In experiments on PbZnF6 (R-3), the volume is 13.86 Å³/atom (diffraction). rhombohedral PbZnF₆ [R3̄] was studied in DFT-PBEsol, where its atomic volume equals 14.3 Å^3/atom. TiTaNb2W4 [C2/m] was studied in r²SCAN+SOC, where its atomic volume equals 16.6 Å^3/atom. Within PET-OMat-S (machine-learned potential), trigonal In₆P₃AsSb₂ [P3m1] (under uniaxial strain of -1.5% in the [11̄00] direction) is found to have an atomic volume of 30.0 Å^3/atom. As measured, InAu3 (Pmmn) has a volume of 17.98 Å³/atom (diffraction). Within DFT-HSE06, orthorhombic InAu₃ [Pmmn] is found to have an atomic volume of 18.4 Å^3/atom. In experiments on Se (P3121), the volume is 27.26 Å³/atom (diffraction). Within r²SCAN+D3(BJ), trigonal Se [P3121] is found to have an atomic volume of 27.0 Å^3/atom. tetragonal SnAg₂BeS₄ [I4̄] was studied in DFT-r2SCAN, where its atomic volume equals 21.2 Å^3/atom. Measurements on FeNbO4 (P2/c) find a volume of 10.82 Å³/atom (diffraction). orthorhombic FeNbO₄ (iron(III) niobate) [F222] was studied in PET-OMat-S (machine-learned potential), where its atomic volume equals 12.9 Å^3/atom. Within PET-OMat-S (machine-learned potential), cubic Sr₃GeO₅ [P4̄3m] (P = 15 GPa) is found to have an atomic volume of 14.9 Å^3/atom.